1. YSc₄(110) slab [I4/mmm], 9.3-Å-thick slab: rev-vdW-DF2 (remark: doubtful: it includes the strain energy of another functional's geometry) surface energy per unit area 1.18 J/m^2
2. MgYLuNi₉ [R3m]: GGA-PBEsol (remark: doubtful) magnetic moment 0.13 μ_B/atom
3. PtPd₆Ag [P4/mmm]: r²SCAN cell parameter a 3.930 angstrom, unit-cell parameter c 7.875 angstrom
4. α-V2O5 [Pmmn], Ge substituting for O (1-fold site), 1 in 20: r²SCAN calculated maximum gap around the Fermi energy 0.733 eV, calculated E_gap (HOMO-LUMO) 0.147 eV; vs lab value: undoped V2O5 (orthorhombic alpha-V2O5, Pmmn): optical gap 2.47 eV (powder, UV-Vis absorption)
5. cubic CaSiO3 perovskite [Pm-3m], Pd substituting for Ca, 25% Pd: PBE0-1/3 (remark: doubtful: the cells may differ in a second way, such as a distortion that only some of them made, so their differences needn't come from the stated change) calculated maximum gap around the Fermi energy 4.461 eV, calculated E_gap (HOMO-LUMO) 4.461 eV
6. Sc3CoIn2 [P4/mmm], (110) surface, 9.0 Å film: LDA magnetic moment 0.00 μ_B/atom
7. AgZnGaSe₃ [Cm]: r²SCAN+SOC (remark: doubtful: it includes the strain energy of another functional's geometry) E_form -0.62 eV/atom
8. Zr₅TiZn₆(010) slab [Cmmm], 20.7-Å-thick slab: HSE12 work function 3.99 eV
9. MnSn₂O₂Cl₂ [C2/m]: HSEsol (remark: not the ground state) calculated E_gap 2.60 eV
10. AgIn3P2Te2 [P-4m2]: PET-MAD-S 1.6 (machine-learned potential) Hill-averaged shear modulus GH 19.39 GPa, aggregate Young's modulus Y (VRH) 51.71 GPa, stiffness matrix element C11 83.60 GPa, stiffness matrix element C12 26.69 GPa, stiffness matrix element C13 42.95 GPa, stiffness matrix element C33 72.85 GPa
11. FeSn₂ [Fmmm], As incorporated on the Fe sublattice (As_Fe), sublattice concentration 1/12: HSE average DOS within approximately ±0.4 eV of the Fermi level 0.387 states/eV per atom, spin polarisation in the vicinity of the Fermi level 1.25 %, total magnetic moment per cell 2.55 μB, highest spin magnetic moment among all atomic sites 3.174 μB
12. ordered BaTa₀.₅Nb₀.₅O₃ [Fm3̄m]: GGA-PBEsol (remark: doubtful: two programs disagree under PBEsol) refractive index at 589 nm 1.169, extinction coefficient at 589 nm 0.358, extinction coefficient at 193 nm 1.125
13. KTl₂Br₃ [C2/m], Te incorporated on the Br sublattice (Te_Br) (site 2 of 2), sublattice concentration 1/15: HSE calculated maximum gap around the Fermi energy 2.206 eV, calculated E_gap (HOMO-LUMO) 0.991 eV, total magnetic moment per cell 1 μB, highest spin magnetic moment among all atomic sites 0.467 μB
14. TeSe2 [C2], neutral Te interstitial, 24-atom cell, Te-rich: PET-OMat-S+D3(BJ) (machine-learned potential) E_f 2.03 eV
15. Cs₂AgFeCl₆ double perovskite: GGA-PBEsol (remark: not the ground state; doubtful: the cell isn't fully relaxed) highest spin magnetic moment among all atomic sites 3.610 μB; vs lab value: ordered moment 3.5 μB (for Fe, 1.5 K, neutron powder diffraction)
16. VSn₃S₈ [R3̄m], neutral antisite S on the Sn sublattice (S_Sn), supercell size: 24 atoms: r²SCAN mean outward relaxation of the nearest neighbours around the defect -0.037 angstrom, maximum host-atom displacement 0.363 angstrom
17. Ta₂Nb₄CN₅(100) slab [C2/m], 16.9-Å-thick slab: r²SCAN+SOC surface energy per unit area 2.60 J/m^2
18. TaPd2 [I4/mmm], (001) surface, 8.4 Å film: HSEsol (remark: doubtful: it includes the strain energy of another functional's geometry) surface energy per unit area 2.53 J/m^2
19. BaAg₂AlSe₄(010) slab [I222], 10.7-Å-thick slab: r²SCAN+SOC calculated E_gap 0.00 eV
20. YAg₇Al₅ [C2], Ge incorporated on the Al sublattice (Ge_Al) (next to 6 Ag and 4 Al), sublattice concentration 1/10: r²SCAN average DOS within approximately ±0.4 eV of the Fermi level 0.284 states/eV per atom
21. CdAs₂ [I4₁22], Ni incorporated on the Cd sublattice (Ni_Cd), sublattice concentration 1/8: TASK calculated maximum gap around the Fermi energy 0.301 eV, calculated E_gap (HOMO-LUMO) 0.204 eV; vs lab value: undoped CdAs2 (I4122): band gap 1.0 eV (approximate value, crystalline)
22. InCdTiCl₆ [P312]: GGA-PBEsol highest spin magnetic moment among all atomic sites 0.805 μB
23. CuZrP2 [P4/nmm]: vdW-DF3-opt1 average DOS within approximately ±0.4 eV of the Fermi level 0.294 states/eV per atom
24. In4GaP5 [I-4m2]: r²SCAN+D3(BJ) hole effective mass mh* harmonically averaged over directions 0.191 mₑ